- germanium nitride (Ge$_{3}$N$_{4}$) (I-43d), at 15 gigapascals: PET-OMat-S (machine-learned potential) cell volume per atom 10.8 A^3/atom
- Fe$_{2}$Pt$_{2}$PdNi$_{3}$ (Pmm2), -1.5% strain applied along the [001] axis: DFT (PBEsol) lattice constant a 3.652 Å, unit-cell parameter b 3.727 Å, unit-cell parameter c 7.323 Å, density 13.07 g/cm³, average nearest-neighbor distance 2.550 Å, shortest center-to-vertex distance in the Ni coordination polyhedron 2.535 Å
- Al3P2As (Cc): PET-OMat-S (machine-learned potential) arithmetic mean of the Voigt and Reuss shear moduli 44.13 GPa, modulus of elasticity (Hill average) 111.2 GPa, highest Γ-point phonon frequency of the simulation cell 421.8 1/cm, relative energy vs. Imm2 ordering -0.448 meV per atom
- WSnS$_{4}$ (P-6m2), -2.4% (0001) biaxial strain: PBE+D3(BJ) cell volume per atom 18.7 A^3/atom
- wurtzite tin carbide (P6$_{3}$mc), +0.75% (0001) biaxial strain: optB88-vdW directional harmonic mean hole mass ⟨1/m$_{h}$*⟩⁻¹ 0.156 m_0, strain energy 1.738 meV per atom, half-trace of the in-plane stress tensor (compression negative) 2.123 GPa
- α-Zr (P63/mmc), +1.5% biaxial strain in the (10-10) plane: EAM (force field) cell volume per atom 23.7 A^3/atom; vs measured: unstrained Zr (P63/mmc): volume = 23.28 Å³/atom (diffraction)
- InB$_{5}$N$_{6}$ (P-62m), at 6 gigapascals: GFN1-xTB (tight binding) calculated electronic band gap 1.02 eV
- RhCo$_{3}$ (P-6m2): DFT-LDA mean density of states in a window of roughly ±0.4 eV centred on E$_{F}$ 1.230 states/eV per atom, highest spin moment of any atom 1.549 μ_B
- NbBiI (P3m1): DFT-LDA mean density of states in a window of roughly ±0.2 eV centred on E$_{F}$ 1.107 states/eV per atom, mean Fermi speed 2.623 10⁵ m/s
- HfZr3N4 (P-6m2): PET-OMat-S (machine-learned potential) bulk elastic modulus 234 GPa
- ordered TiGe$_{0.5}$Si$_{1.5}$ (Amm2): DFT (PBE) formation energy -0.33 eV/atom
- Rb2As3 (Fmmm): DFT (PBE) calculated electronic band gap 0.41 eV